{"compound": "AlB2-type chromium diboride", "space_group": "P6/mmm", "method": "revPBE", "Cr spin moment [μB]": 1.33, "experimental value": "ordered moment = 0.5 μB (for Cr, in a cycloidal order, by neutron scattering, on a very thin sample)"}
{"compound": "eskolaite (chromia)", "method": "vdW-DF2", "Cr spin moment [μB]": 2.30, "experimental value": "ordered moment = 2.8 μB (corundum, for Cr, neutron diffraction)"}
{"compound": "chrome carbide", "space_group": "Pnma", "method": "HSE06+D3", "Cr spin moment [μB]": 2.25, "C spin moment [μB]": 0.18}
{"compound": "LiCrGe₂O₆", "space_group": "P2₁/c", "method": "BEEF-vdW", "Cr spin moment [μB]": 2.38, "experimental value": "ordered moment = 2.33 μB (monoclinic pyroxene, low-temperature, powder, for Cr, neutron diffraction)"}
{"compound": "samarium chromite", "space_group": "Pnma", "method": "rVV10", "remark": "4f moments left out", "Cr spin moment [μB]": 2.24}
{"compound": "Ca₃Cr₂Si₃O₁₂ garnet", "method": "HSEsol", "Cr spin moment [μB]": 2.44}
{"compound": "spinel zinc thiochromite", "space_group": "Fd3̄m", "method": "rev-vdW-DF2", "Cr spin moment [μB]": 2.60}
{"compound": "A15 trichromium silicide", "method": "PBE+D3", "Cr spin moment [μB]": 0.00}
{"compound": "1T-chromium ditelluride", "space_group": "P3̄m1", "method": "optB88-vdW", "Cr spin moment [μB]": 2.72}
{"compound": "PdCrO₂ delafossite", "method": "r2SCAN+U", "Cr spin moment [μB]": 2.39, "experimental value": "ordered moment = 2.2 μB (for Cr, at 2 K, by neutron diffraction, on a single crystal)"}
{"compound": "chromium gallium carbide", "space_group": "P6₃/mmc", "method": "r2SCAN0", "Cr spin moment [μB]": 2.51}
{"compound": "zinc chromite", "space_group": "Fd3̄m", "method": "PBE+D3", "Cr spin moment [μB]": 2.32}